Calculated properties

| Formula | Space group | System | Method | Remark | Result | experiment |
|---|---|---|---|---|---|---|
| Cu4KSe3 | P4/mmm | - | DFT (r2SCAN) | - | volume 19.4 Å³ per atom | - |
| Al2MgY3 | P-3m1 | - | DFT (r2SCAN) | - | shear modulus G 39 GPa; Young's modulus (Y) 95 GPa | - |
| zirconium vanadate | Pa-3 | - | DFT (r2SCAN) | - | ΔEf -2.89 eV/atom | - |
| Sn2Zn2Ba | I4/mmm | - | DFT (r2SCAN) | - | volume 26.0 Å³ per atom | Sn2Zn2Ba (P4/nmm): volume 24.92 Å³/atom (diffraction) |
| In4As3N | P-43m | - | DFT (r2SCAN) | - | calculated density 5.87 g/cm3; energy above the convex hull of competing phases 141 meV per atom; cohesion energy 3.05 eV/atom; total density of states (TDOS) at EF 0.04 per eV per atom | - |
| Th2S3-type titanium sesquioxide | - | - | DFT (r2SCAN) | - | compression modulus 258 GPa | bulk modulus 296 GPa (powder, synchrotron X-ray diffraction in a diamond anvil cell) |
| NbZr2B6(10-13) surface | P6/mmm | - | RPBE | - | RPBE molecular adsorption energy of H2 -0.17 eV | - |
| AlMn6Ge | C2/m | - | DFT (r2SCAN) | - | volume 14.1 Å³ per atom | - |
| Zr3Tl2Se6 | C2/m | - | DFT (r2SCAN) | - | volume 27.5 Å³ per atom | - |
| gamma-CuTi | P4/nmm | pH: 7 | a Pourbaix diagram (r2SCAN, with tabulated energies of ions and oxides) | - | thermodynamic driving force for aqueous decomposition at pH 7 and a potential of 1.23 V 5.14 eV/atom; fraction of atoms, not counting oxygen and hydrogen, that pass into solution or the gas phase at pH 7 and a potential of 1.23 V 0.00 %; volume of O-bearing solid corrosion products normalized to the volume of material consumed (pH 7, 1.23 V) 1.9 | - |
| Zn2CaP2(0001) surface | P-3m1 | - | the study of adsorption in HSE06+D4 (starting from r2SCAN+rVV10's structures) | at this coverage | energy of adsorption of hydrogen from D4-corrected HSE06 1.63 eV | - |
| Ga2Ti3N | P4_132 | - | DFT-PBEsol | - | volume 13.0 Å³ per atom | - |
| ZnHgO2 | R-3m | - | TASK | - | calculated TASK lowest direct band gap minus fundamental band gap 0.05 eV | - |
| In2SrP2 | P6_3/mmc | - | G0W0 from r2SCAN, before the exciton | - | calculated fundamental gap from G0W0 without electron–hole interaction 1.12 eV | - |
| VTa7Li8O24 | P1 | - | DFT (r2SCAN) | - | ΔEf -2.77 eV/atom | - |
| GaMg2PN4 | Pmn2_1 | - | DFT (r2SCAN) | - | ΔEf -0.97 eV/atom | - |
| Ti6CN | C2 | - | DFT (r2SCAN) | - | calculated density 4.59 g/cm3; energy above the convex hull of competing phases 102 meV per atom; cohesion energy 5.79 eV/atom; total density of states (TDOS) at EF 0.94 per eV per atom | - |
| Zn5Te4S | Imm2 | - | hybrid DFT (HSE06) | - | calculated energy band gap 1.87 eV | - |
| AlCd3CuTe5 | C222_1 | - | r2SCAN+rVV10 | - | Eb (hydrogenic donor) 13.9 meV; donor Bohr radius 49.1 Å; static dielectric constant for point-charge screening 10.5 | - |
| BiLa3Te2 | Cmmm | - | DFT (r2SCAN) | - | ΔEf -1.68 eV/atom | - |
| famatinite-type GaIn3As4 | I-42m | - | r2SCAN+rVV10 | - | shear modulus G 32 GPa; Young's modulus (Y) 83 GPa | - |
| ZnZr2N | Cmcm | - | DFT (r2SCAN) | - | elongation of the equilibrium crystal habit 1.05; Wulff shape flatness 1.077; area fraction of the dominant facet family in the Wulff shape 33 %; weighted surface energy γ̄ (Wulff shape) 1.77 J/m2; formation energy ΔEf for a 5 nm crystallite -0.926 eV/atom; sphericity of the Wulff shape 0.92 | - |
| ZnZr6N4 | Cmcm | interstitial C | DFT (r2SCAN) | - | interstitial carbon binding energy -0.58 eV; lattice volume expansion due to a single carbon interstitial 4.6 Å3; change in total magnetic moment of the cell on adding one C atom 0.00 Bohr magnetons | - |
| anti-Th3P4-type Bi3La4 | - | - | r2SCAN+rVV10 | - | shear modulus G 29 GPa; Young's modulus (Y) 74 GPa | - |